Computed values

PET-OMat-S (machine-learned potential) run on Ge2N2O (Cmc2_1), ε_biax = -1.6% in the (001) plane finished: V/N = 14 Å3/atom; vs expt.: unstrained Ge2N2O (Cmc21): volume = 13.68 Å³/atom (diffraction)
GFN1-xTB (tight binding) run on MoNbSe4 (P-6m2) finished: V/N = 19 Å3/atom
PET-OMat-S+D3(BJ) (machine-learned potential) run on silicon(IV) oxide (P2_13) finished: V/N = 14 Å3/atom; vs expt.: volume = 15.29 Å³/atom (diffraction)
DFT-r2SCAN run on chalcopyrite copper aluminum selenide (I-42d) finished: V/N = 22 Å3/atom; vs expt.: volume = 21.54 Å³/atom (diffraction)